DFT results

Task: estimate the r²SCAN result for ScTiNi2H6 (Amm2).
Answer: N(E_F) 0.31 per eV per atom

Q: What does r²SCAN give for Cu2Mg4Sr (P42/mnm)?
A: The Sr 4d PDOS at E_F (states/eV/Sr atom) is 0.86 and the Cu 3d PDOS at E_F (states/eV/Cu atom) is 0.056.

Task: estimate the r²SCAN result for InMn8Zr3 (P3m1).
Answer: incompressibility 77 GPa

Q: What does r²SCAN give for YLa2C6 (C2/m)?
A: The real relative permittivity (n² − k²) at 633 nm is -5.6 and the optical dielectric constant (imaginary part, 633 nm) is 1.2.

Q: What does r²SCAN give for Zn2Cu2Sc (I4/mmm)?
A: The unscreened Drude plasma energy is 6.89 eV, the minimum unscreened ħω_p over polarizations is 6.14 eV, the lowest plasmon energy is 12.61 eV, the −ε_1/ε_2 at 633 nm is 1.3, the solar-weighted absorptance of an optically thick sample is 27 % and the T_lum (film thickness 10 nm) is 43 %.

Q: What does r²SCAN give for PdRhZrMg (F-43m)?
A: The calculated E_gap is 0.00 eV.

Task: estimate the r²SCAN+rVV10 result for ordered Mg0.75Hg0.25Po (P-43m).
Answer: energy above hull (E_hull) 21 meV per atom, E_coh per atom 2.54 eV/atom, volumetric mass density 6.26 g cm⁻³ and energy of formation including the spin-orbit interaction -0.450 eV/atom

Q: What does r²SCAN give for YPt7Sb2 (I4/mmm)?
A: The 5p orbital population per Sb atom (occupied states) is 3.2 and the DOS-weighted average of E − E_F over occupied Sb 5p states is -4.92 eV.

Q: What does r²SCAN+rVV10 give for AgLaBaSe3 (Cmcm)?
A: The m_e* along a is 0.51 mₑ, the electron effective mass along b is 1.0 mₑ and the electron effective mass along the c axis is 1.1 mₑ.

Measurements on Na2Si2O5 (Pna21) find a volume of 13.07 Å³/atom (diffraction).
Task: estimate the r²SCAN result for κ-Na2Si2O5.
Answer: cell volume per atom 12.9 Å³ per atom

Task: estimate the r²SCAN result for Ga3RuV12 (Pmmm).
Answer: average Bader charge of V 0.46 e, average Bader charge of Ru -1.99 e and average Bader charge of Ga -1.17 e

Task: estimate the r²SCAN+rVV10 result for TmSb (Pm-3m).
Answer: average Bader charge of Tm 1.52 e and average Bader charge of Sb -1.52 e

Task: estimate the r²SCAN result for Be2CuCa2P3 (P63/mmc).
Answer: imaginary dielectric function ε_2 (interband only) at 3 eV 12 and imaginary dielectric function ε_2 (interband only) at 5 eV 11

Q: What does r²SCAN+rVV10 give for C16H14N4O3S (P-1)?
A: The calculated E_gap is 1.55 eV.

Task: estimate the r²SCAN result for ScCu2Sn2 (I4/mmm).
Answer: electric field gradient V_zz at Sc 1.73 ×10²¹ V/m², (V_xx − V_yy)/V_zz at the Sc site 0.00, absolute value of the nuclear quadrupole coupling constant of scandium 9.20 MHz, highest NQR transition frequency for Sc 1.97 MHz, electric field gradient V_zz at Cu 0.24 ×10²¹ V/m² and (V_xx − V_yy)/V_zz at the Cu site 0.00

Task: estimate the r²SCAN result for Fe2NiPt (Pmmm).
Answer: shortest Fe–Fe distance 2.44 Å, minimum Fe–Ni interatomic distance 2.56 Å and minimum Ni–Pt interatomic distance 2.62 Å